Simulation summary

Within GGA-PBEsol, FeMn (Pm$\bar{3}$m) (pressure: 10 GPa) (remark: without LO-TO splitting) is found to have a highest zone-center phonon of 279 cm⁻¹.

In experiments on InAs (P63mc), the highest zone-centre phonon is 217.2 cm⁻¹ (nanostructure, 78 K, Raman scattering). Within SevenNet-l3i5 (machine-learned potential), wurtzite InAs (P63mc) (-1.2% biaxial strain in the (11-20) plane) (remark: without LO-TO splitting) is found to have a highest zone-center phonon of 204 cm⁻¹.

Within MACE-MPA-0 (machine-learned potential), Na$_{6}$Te$_{5}$O (P31m) (remark: without LO-TO splitting) is found to have a highest zone-center phonon of 487 cm⁻¹.

Within MACE-MPA-0 (machine-learned potential), Au$_{2}$HgInSn (P$\bar{6}$m2) (remark: without LO-TO splitting) is found to have a highest zone-center phonon of 123 cm⁻¹.

Measurements on unstrained NiPS3 (monoclinic layered, C2/m) find a highest zone-centre phonon of 588 cm⁻¹ (Raman spectroscopy). NiPS3 (C2/m) (+1.5% biaxial strain in the (001) plane, other dimensions held) was studied in rVV10 (remark: without LO-TO splitting), where its highest zone-center phonon equals 521 cm⁻¹.

A sheet of Ge2PBr (+2% biaxial strain in its plane) was studied in GGA-PBEsol (remark: without LO-TO splitting), where its highest zone-center phonon equals 371 cm⁻¹.

Within PW91, NbMoN$_{2}$ (P$\bar{6}$m2) (remark: without LO-TO splitting) is found to have a highest zone-center phonon of 619 cm⁻¹.

In the lab, unstrained SiS2 (bulk chain structure of edge-sharing tetrahedra, Ibam) shows a highest zone-centre phonon of 630 cm⁻¹ (Raman). orthorhombic SiS2 (Ibam) (+0.8% biaxial strain in the (001) plane) was studied in r²SCAN+D4 (remark: without LO-TO splitting), where its highest zone-center phonon equals 626 cm⁻¹.

Mn5Co4Ni (P4/mmm) was studied in MACE-MPA-0 (machine-learned potential) (remark: without LO-TO splitting), where its highest zone-center phonon equals 257 cm⁻¹.

Bi$_{2}$InGaO$_{6}$ (P$\bar{6}$m2) was studied in MACE-MPA-0 (machine-learned potential) (remark: without LO-TO splitting), where its highest zone-center phonon equals 594 cm⁻¹.

Within PET-OMat-S (machine-learned potential), a nanosheet of aluminum phosphide (AlP) (remark: without LO-TO splitting) is found to have a highest zone-center phonon of 529 cm⁻¹.

GaB2AsSb2 (Imm2) was studied in PET-OMat-S (machine-learned potential) (remark: without LO-TO splitting), where its highest zone-center phonon equals 593 cm⁻¹.

GeSi$_{2}$N$_{4}$ (I$\bar{4}$2d) was studied in GGA-PBE (remark: without LO-TO splitting), where its highest zone-center phonon equals 905 cm⁻¹.

As measured, LiNbO3 (R-3) has a highest zone-centre phonon of 738 cm⁻¹ (powder, Raman scattering). Within GGA-PBEsol, lithium niobate (LiNbO$_{3}$) (P2$_{1}$/c) (remark: without LO-TO splitting) is found to have a highest zone-center phonon of 898 cm⁻¹.

SnSi$_{7}$ (Amm2) ((001)-plane biaxial strain: -2%) was studied in CHGNet 0.3.0 (machine-learned potential) (remark: without LO-TO splitting), where its highest zone-center phonon equals 406 cm⁻¹.

Within GGA-PBEsol, NaLiAl$_{2}$Se$_{4}$ (C222$_{1}$) (remark: without LO-TO splitting) is found to have a highest zone-center phonon of 403 cm⁻¹.

In the lab, AlAs (zinc blende, F-43m) shows a highest zone-centre phonon of 363 cm⁻¹ (Raman). Within RPBE, WZ aluminum arsenide (remark: without LO-TO splitting) is found to have a highest zone-center phonon of 345 cm⁻¹.

KBaI$_{3}$ (P4/mbm) was studied in PW91 (remark: without LO-TO splitting), where its highest zone-center phonon equals 125 cm⁻¹.

defect chalcopyrite zinc indium selenide was studied in GGA-PBEsol (remark: without LO-TO splitting), where its highest zone-center phonon equals 216 cm⁻¹.

Sc$_{2}$InAlO$_{6}$ (P$\bar{6}$m2) was studied in SevenNet-l3i5 (machine-learned potential) (remark: without LO-TO splitting), where its highest zone-center phonon equals 745 cm⁻¹.

KNaTa2Se6 (P4/mmm) was studied in GGA-PBEsol (remark: without LO-TO splitting), where its highest zone-center phonon equals 259 cm⁻¹.

In the lab, Si0.5Ge0.5 (diamond-type random alloy, Fd-3m) shows a highest zone-centre phonon of 490 cm⁻¹ (film, 300 K, Raman scattering). Within GFN1-xTB (tight binding), zinc-blende SiGe (under biaxial strain of +1% in the (001) plane, other dimensions fixed) (remark: without LO-TO splitting) is found to have a highest zone-center phonon of 320 cm⁻¹.

Within PET-OMat-S (machine-learned potential), ScVC2 (R-3m) (remark: without LO-TO splitting) is found to have a highest zone-center phonon of 679 cm⁻¹.

Ta$_{3}$Mo$_{3}$Ga$_{2}$C$_{4}$ (P3m1) was studied in PET-OMat-S (machine-learned potential) (remark: without LO-TO splitting), where its highest zone-center phonon equals 641 cm⁻¹.

Experiment gives LaNbO4 (C2/c) a highest zone-centre phonon of 803 cm⁻¹ (at room temperature, by Raman spectroscopy, on a polycrystal). lanthanum niobate (LaNbO$_{4}$) (I4$_{1}$/a) ((001)-plane biaxial strain: +1%) was studied in PET-MAD-S 1.6+D3(BJ) (machine-learned potential) (remark: without LO-TO splitting), where its highest zone-center phonon equals 756 cm⁻¹.

PbSnSbCl (R3m) ((0001)-plane biaxial strain: +1%) was studied in GGA-PBEsol (remark: without LO-TO splitting), where its highest zone-center phonon equals 130 cm⁻¹.

V$_{6}$RuGe (Pm$\bar{3}$) was studied in MACE-MPA-0 (machine-learned potential) (remark: without LO-TO splitting), where its highest zone-center phonon equals 218 cm⁻¹.

Within MACE-MPA-0 (machine-learned potential), InAlNSb (P3m1) (remark: without LO-TO splitting) is found to have a highest zone-center phonon of 606 cm⁻¹.

Within DFT-LDA, HgZnSe2 (R3m) (remark: without LO-TO splitting) is found to have a highest zone-center phonon of 217 cm⁻¹.

Within EAM (force field), tetrataenite (NiFe) ((001)-plane biaxial strain: -3%) (remark: without LO-TO splitting) is found to have a highest zone-center phonon of 490 cm⁻¹.

MoCoNi$_{2}$ (F$\bar{4}$3m) was studied in SevenNet-l3i5 (machine-learned potential) (remark: without LO-TO splitting), where its highest zone-center phonon equals 188 cm⁻¹.

RuCuAl$_{2}$ (P4/mmm) ((100)-plane biaxial strain: -3%) was studied in r²SCAN (remark: without LO-TO splitting), where its highest zone-center phonon equals 455 cm⁻¹.